Calculated properties

BaAg4Al6 in P-6m2 | DFT-r2SCAN | D$_{calc}$: 5.70 g/cm^3 | decomposition energy (negative if stable): 17 meV per atom | cohesion energy: 3.35 eV per atom | density of states at the Fermi energy: 0.25 per eV per atom
Co$_{3}$O$_{2}$(BO$_{3}$) in Pbam, orthorhombic | DFT-HSE06 | ΔE$_{f}$: -1.74 eV per atom
scandium titanium nitride (ScTi$_{3}$N$_{4}$) in Pm$\bar{3}$m, cubic | isotropic Eliashberg theory in r2SCAN | r2SCAN superconducting transition temperature from isotropic Eliashberg theory: 7.5 K
Ruddlesden–Popper Sr$_{4}$Ti$_{3}$O$_{10}$ | DFT-HSE06 | computed min. direct gap: 3.73 eV | computed fundamental gap including spin–orbit effects: 3.38 eV | D$_{calc}$: 5.10 g/cm^3 | decomposition energy (negative if stable): -1 meV per atom [measured: Sr4Ti3O10 (I4/mmm): band gap 3.39 eV (film, 49.3 nm, in the basal plane, ellipsometry and reflectivity)]
barium vanadium oxide (BaV$_{4}$O$_{9}$) in P4/n, tetragonal | r2SCAN+U | highest magnetic moment on any atom: 0.70 μB | magnetisation μ$_{0M}$: 0.00 T | energetic preference for ferromagnetism over the lowest-lying alternative ordering: -2 meV per magnetic atom
ScMg8 in I4/mmm | DFT-r2SCAN | ΔE$_{f}$: -0.01 eV per atom
skippenite (Bi$_{2}$TeSe$_{2}$) in R$\bar{3}$m, rhombohedral | r2SCAN+rVV10 | ΔE$_{f}$: -0.35 eV per atom [measured: formation enthalpy -128 kJ/mol, or -0.265 eV/atom]
Mg2GeO4 in Fd-3m | first-order quasi-harmonic phonons in HSE06 (with r2SCAN's k-mesh correction) | quasi-harmonic atomic volume at 300 K (HSE06): 10.14 Å3/atom | fraction of the positive contribution to thermal expansion canceled by modes with negative Grüneisen parameters at 300 K (HSE06): 0.00 % [measured: volume 10.01 Å³/atom (diffraction)]
Hf3SnO8 in P1, temperature: 300 | DFT-r2SCAN | LTC in the direction of easiest heat flow at 300 K from the phonon Boltzmann equation at the r2SCAN level: 7.42 W m⁻¹ K⁻¹ | isotropic average of the lattice thermal conductivity tensor at 300 K without isotopic disorder (phonon Boltzmann equation, r2SCAN meta-GGA): 6.84 W m⁻¹ K⁻¹ | four-phonon scattering fraction for heat-carrying modes at 300 K from the Boltzmann transport equation with r2SCAN: 4.5 % | Λ$_{50}$ at 300 K (phonon BTE, r2SCAN): 42.7 nm | BTE-calculated LTC along the a axis at 300 K using r2SCAN: 7.18 W m⁻¹ K⁻¹ | b-axis κ$_{l}$ at T = 300 K obtained by solving the BTE with the r²SCAN functional: 7.41 W m⁻¹ K⁻¹
BiSb$_{3}$Te$_{3}$ in R$\bar{3}$m, rhombohedral | Boltzmann equation in r2SCAN+rVV10 (remark: without scattering by electrons; metallic, and in good metals electrons carry most of the heat; the lattice part leaves out scattering by electrons, so may be too high) | r²SCAN+rVV10 κ$_{l}$,avg at T = 300 K: 1.5 W m⁻¹ K⁻¹
Ga2SiO5 in Pnnm, temperature: 300 | DFT-r2SCAN | LTC in the direction of easiest heat flow at 300 K from the phonon Boltzmann equation at the r2SCAN level: 6.19 W m⁻¹ K⁻¹ | isotropic average of the lattice thermal conductivity tensor at 300 K without isotopic disorder (phonon Boltzmann equation, r2SCAN meta-GGA): 5.42 W m⁻¹ K⁻¹ | four-phonon scattering fraction for heat-carrying modes at 300 K from the Boltzmann transport equation with r2SCAN: 11.5 % | Λ$_{50}$ at 300 K (phonon BTE, r2SCAN): 45.6 nm | BTE-calculated LTC along the a axis at 300 K using r2SCAN: 3.94 W m⁻¹ K⁻¹ | b-axis κ$_{l}$ at T = 300 K obtained by solving the BTE with the r²SCAN functional: 6.19 W m⁻¹ K⁻¹
LiTi3O6 in C2/m | DFT-r2SCAN | volume: 10.4 Å3/atom
Cs2WO4 in Pnma | DFT-HSE06 | ΔE$_{f}$: -2.20 eV per atom
zincblende CoO | Boltzmann equation in r2SCAN+U+rVV10 (remark: without scattering by spins) | lattice thermal conductivity along the least conductive direction at 300 K (BTE, r2SCAN+U): 68.66 W m⁻¹ K⁻¹ | ratio of κ$_{ph}$ along the most conductive direction to that along the least conductive (300 K, Boltzmann equation, r²SCAN+U): 1.00 | average lattice thermal conductivity at 300 K (dispersion-corrected r2SCAN+U): 68.7 W m⁻¹ K⁻¹
niobium vanadium oxide (NbV$_{3}$O$_{8}$) in Cm, monoclinic | Boltzmann equation in r2SCAN+U | r2SCAN+U coherence fraction κ$_{C}$/(κ$_{P}$ + κ$_{C}$) at 300 K: 6.27 % | average frequency-normalised phonon broadening at 300 K at the r2SCAN+U level: 2.1 %
Sc$_{2}$AsSe in P6$_{3}$/mmc, hexagonal | phonons alone in r2SCAN, at 300 K | electron MFP at 300 K (r²SCAN, incl. SOC correction if any): 6.7 nm | phonon-limited electrical resistivity at 300 K: 26.55 micro-ohm cm
barium iron oxide (Ba$_{3}$Fe$_{2}$O$_{6}$) in R$\bar{3}$, rhombohedral | DFT-r2SCAN | D$_{calc}$: 5.12 g/cm^3 | decomposition energy (negative if stable): 34 meV per atom | cohesion energy: 5.34 eV per atom
niobium vanadium indium carbide (NbVInC) in P6$_{3}$mc, hexagonal | DFT-PBEsol | ΔE$_{f}$: -0.45 eV per atom
full-Heusler Fe$_{2}$TiSi | DFT-r2SCAN | shear modulus: 171 GPa | E: 419 GPa
Mg4ZnSe5 in R3m | AMSET without the carriers' screening of phonons (r2SCAN's bands fitted to HSE06's, with spin-orbit coupling) | μ$_{p}$ at 900 K from AMSET: 2 cm² V⁻¹ s⁻¹ | AMSET power factor S²σ at optimal hole doping at 900 K: 3.7 μW/(cm K²) | S (AMSET, p = 10¹⁹ cm⁻³, T = 900 K): 465 μV/K | ZT_max (p-type, T = 900 K, κ$_{ph}$ assumed): 0.24 | hole mobility μ$_{h}$ at 900 K along the second-highest-mobility axis (AMSET): 3 cm² V⁻¹ s⁻¹ | polar optical phonon scattering rate of holes in the pure crystal at 900 K: 406.6 per ps
Cu$_{2}$ZnSiTe$_{2}$Se$_{2}$ in C2, monoclinic | DFT-HSE06 | computed min. direct gap: 1.36 eV
Ba5Ga2Bi in I4/mcm, (001) surface | DFT-r2SCAN | E$_{surf}$: 0.41 J m-2
CuAlSeS in I2$_{1}$2$_{1}$2$_{1}$, orthorhombic | DFT-r2SCAN | D$_{calc}$: 4.20 g/cm^3 | decomposition energy (negative if stable): 9 meV per atom | cohesion energy: 4.10 eV per atom
K$_{2}$Sb$_{4}$S$_{7}$ in C2/c, monoclinic | r2SCAN+rVV10 | LTC in the direction of easiest heat flow at 300 K from the phonon Boltzmann equation at the r2SCAN level: 0.91 W m⁻¹ K⁻¹